First-principles data

Zr2Hf2C in P-3m1, #164; HSE12s (remark: without LO-TO splitting); maximum zone-center phonon frequency (no LO-TO splitting) 580 cm⁻¹
AgScO2 in P63/mmc, #194; PET-OMAD-S (machine-learned potential); atomic volume 13.5 Å^3/atom
ordered Mg0.75Zn0.25O in P4/mmm, #123, -4.5% strain along [100], no Poisson relaxation; HSE06 hybrid DFT; theoretical minimum vertical band gap 5.566 eV
AlGa2InN2As2 in Pm, #6, under an applied pressure of 4 GPa; r2SCAN meta-GGA; lattice parameter along the a axis 6.311 angstrom; lattice parameter b 3.521 angstrom; c 6.322 angstrom; D_calc 5.705 g/cm3; average nearest-neighbor distance ⟨d_NN⟩ 2.108 angstrom; shortest bond length from As to its first coordination sphere 2.321 angstrom
SnIn in P-1, #2; mBEEF; average DOS within approximately ±0.2 eV of the Fermi level 0.473 states/eV per atom; average v_F 13.21 10⁵ m/s
SnAg2MgSe4 in P-42m, #111; DFT (PBEsol); atomic volume 26.7 Å^3/atom
MoTa2CN2 in Pm, #6; MACE-MPA-0 (machine-learned potential) (remark: doubtful: it relaxed to a cell whose proportions differ from the given one's by over 8%); softest optical mode frequency at q = 0 (negative if unstable) 73.32 cm⁻¹
InPt2W in P4/mmm, #123; HSE12s+SOC; atomic volume 16.2 Å^3/atom
Ni3W in Pm-3n, #223; DFT (PBEsol); softest optical mode frequency at q = 0 (negative if unstable) 97.47 cm⁻¹
BaNaSF in P4/nmm, #129; r²SCAN+D3(BJ)-ATM (remark: without LO-TO splitting); maximum zone-center phonon frequency (no LO-TO splitting) 326 cm⁻¹
Mg2GeO4 in Imma, #74, keeping the Mg2ZrO4 lattice; HSE06 hybrid DFT; theoretical minimum vertical band gap 4.036 eV; vs experiment: Mg2GeO4 (spinel, Fd-3m): optical gap 5.1 eV (film, spectroscopic ellipsometry)
GaCuSeTe in Cc, #9; r2SCAN meta-GGA; softest optical mode frequency at q = 0 (negative if unstable) 55.29 cm⁻¹
Be2PN3 in Cmc21, #36; DD-RSH-CAM; theoretical bandgap 7.38 eV
AlPt4 in I4/m, #87; r2SCAN meta-GGA; lattice parameter along the a axis 6.142 angstrom; c 3.976 angstrom; D_calc 17.87 g/cm3; average nearest-neighbor distance ⟨d_NN⟩ 2.718 angstrom; average distance d_avg from Pt to the 12 nearest atoms 2.770 angstrom
Cu2ZnSnS4 in I-4, +3% uniaxial strain along [001], other dimensions held; HSE12s (remark: without LO-TO splitting); maximum zone-center phonon frequency (no LO-TO splitting) 350 cm⁻¹; vs experiment: unstrained Cu2ZnSnS4 (I-4): highest zone-centre phonon 352 cm⁻¹ (single crystal, polarised Raman scattering)
CaRbSbCl6 in P312, #149; HSE06 hybrid DFT; atomic volume 34.9 Å^3/atom
ilmenite-type ZnSiO3 in R-3, #148; GW (G0W0@r²SCAN); theoretical minimum vertical band gap 6.763 eV
V2CuTe4 in C2/m, #12; DFT (PBEsol); atomic volume 22.1 Å^3/atom
Ba2CdWO6 in I4/m; PET-OMAD-S (machine-learned potential); bulk modulus 126 GPa
As2Se3 in C2/m, #12, +3% strain along [100], no Poisson relaxation; PET-OMat-S+D3(BJ) (machine-learned potential); softest optical mode frequency at q = 0 (negative if unstable) 53.38 cm⁻¹
Mo3TiS6Te2 in P3m1, #156, biaxial ε_∥ = +3%, (0001) plane; r²SCAN+D3(BJ); average DOS within approximately ±0.4 eV of the Fermi level 0.227 states/eV per atom; strain energy 24.37 meV atom⁻¹; avg. in-plane stress (+ = tension) 6.189 GPa
Pt2Au in C2/m, #12, keeping the AuCu2 lattice; r2SCAN meta-GGA (remark: doubtful); average DOS within approximately ±0.4 eV of the Fermi level 0.804 states/eV per atom
Nb4Ti in R-3m, #166; HSE06 hybrid DFT; bulk modulus 167 GPa
In2Rh in Fm-3m, #225; r2SCAN meta-GGA; bulk modulus 107 GPa